Calculated properties

Formula  Symmetry  System  Theory  Calculated band gap [eV]  experiment
indium monobromide  Cmcm, No. 63  ε_[100] = +2%, uniaxial  GW (G₀W₀@PBE)  1.79  unstrained InBr (Cmcm): band gap = 2.13 eV (single crystal, 2 K, wavelength-modulated absorption)
MgH₄ZnO₄  P2/m, No. 10  ε_biax = -2.4% in the (100) plane  revPBE+D3(BJ)  3.45  -
TaVO₅  Pmc2₁, No. 26  with the lattice vectors of TaNbO₅  PBEsol+U  1.46  -
CuBiS₂  Pnma, No. 62  -  HSE06+D3(BJ)  1.23  band gap = 1.65 eV
YHf₂Zr  Pmm2, No. 25  ε_[001] = +2.4%, uniaxial  revPBE  0.00  -
GeSi₉  R3m, No. 160  ε_biax = -1.5% in the (0001) plane  r2SCAN+rVV10  0.53  -
Pb₂TiMoO₆  Fm-3m, No. 225  -  GGA-PBE  0.00  -
AlB₂N₃  P6₃/mmc, No. 194  -  HSE  3.65  -